Calculated properties

Compound	Symmetry	System	Method	Remark	ω_max(Γ) [cm^-1]	experiment
Co8N	Fm-3m	on the lattice of Mn8N	MACE-MPA-0 (machine-learned potential)	without LO-TO splitting	480	-
KIn2	Imma	-	HSE	without LO-TO splitting	128	-
CrB-type scandium monosilicide	-	-2% uniaxial deformation along [010]	LDA	without LO-TO splitting	411	-
ordered In0.8Ga0.2P0.4As0.6	R3m	-	r²SCAN	without LO-TO splitting	331	-
C2BrNO	P-1	3 GPa	rVV10	without LO-TO splitting	2215	-
Ti5Ge	Cmmm	on the lattice of Ti5Sn	HSE	without LO-TO splitting	274	-
Cu3AsTe2Se2	C2	+2% uniaxial deformation along [001]	GGA-PBEsol	without LO-TO splitting	219	-
ordered In0.5Ga0.25Al0.25Sb	R3m	-	GGA-PBEsol	without LO-TO splitting	309	-
Ag2GeS2Te	Cmc2_1	[010]–[001] shear strain: +4.5%	PET-MAD-S 1.6 (machine-learned potential)	without LO-TO splitting	377	-
LiCu3	Pm-3m	-	rev-vdW-DF2	without LO-TO splitting	420	-
InAl2NAs2	I-4m2	-	SevenNet-0 (machine-learned potential)	without LO-TO splitting	454	-
ordered AgGa0.5Al0.5Se2	I-42m	-	optPBE-vdW	without LO-TO splitting	347	-
BaNi2P2	I4/mmm	+1.2% biaxial strain in the (001) plane	GGA-PBEsol	without LO-TO splitting	339	-
Ga4As2BiP	I-4	under biaxial strain of -0.8% in the (110) plane	GGA-PBEsol	without LO-TO splitting	332	-
MgSnAs2	Pna2_1	-	r²SCAN	without LO-TO splitting	288	-
In2Ga2P3Bi	R3m	-	r²SCAN	without LO-TO splitting	352	-
calcite calcium carbonate	R-3c	16 GPa	GGA-PBEsol	without LO-TO splitting	1515	CaCO3 (calcite, R-3c): highest zone-centre phonon = 1440 cm⁻¹ (powder, film, micro-Raman)
BaScPd2Ga2	P-3m1	-	GGA-PBEsol	without LO-TO splitting	224	-
CoMn	Pm-3m	-	r²SCAN	without LO-TO splitting	279	-
vanadium diboride	R-3m	-	r²SCAN	without LO-TO splitting	989	-
MgAg2Al2	C2/m	under biaxial strain of +1.2% in the (001) plane	EAM (force field)	doubtful: it relaxed to a cell whose proportions differ from the given one's by over 8%; without LO-TO splitting	238	-
MnFeAgAl3	I4/mmm	-	PET-OMat-S (machine-learned potential)	without LO-TO splitting	364	-
TiSi2O6	P-31m	-	LDA	without LO-TO splitting	825	-
TiSi2-type titanium digermanide	-	uniaxially strained by -1.5% along [001], zero transverse strain	r²SCAN	without LO-TO splitting	334	-
YScB4	P6/mmm	-	HSE12	without LO-TO splitting	784	-
WV2C3	Cm	-	GGA-PBEsol	without LO-TO splitting	698	-
AgInTe2	R3m	-	GGA-PBEsol	without LO-TO splitting	179	AgInTe2 (I-42d): highest zone-centre phonon = 168 cm⁻¹ (far-infrared reflectivity)
chalcopyrite copper aluminium disulphide	-	under biaxial strain of +1.5% in the (110) plane	GGA-PBEsol	without LO-TO splitting	428	unstrained CuAlS2 (I-42d): highest zone-centre phonon = 446 cm⁻¹ (single crystal, 300 K, Raman scattering)
BiSBr	P21/m	+1.6% biaxial strain in the (100) plane, other dimensions held	HSE06+D3	without LO-TO splitting	285	BiSBr (Pnma): highest zone-centre phonon = 287 cm⁻¹ (at room temperature, by Raman spectroscopy, on crystals)
Hf2S3Se	P-3m1	-	r²SCAN+D3(BJ)	without LO-TO splitting	335	-
Ti3Ag	Pm-3n	under biaxial strain of -1% in the (001) plane	HSE	without LO-TO splitting	314	-
cadmium monoxide	I4/m	-	PBEsol+D3	without LO-TO splitting	556	CdO (rocksalt, Fm-3m): highest zone-centre phonon = 262 cm⁻¹ (infrared measurements)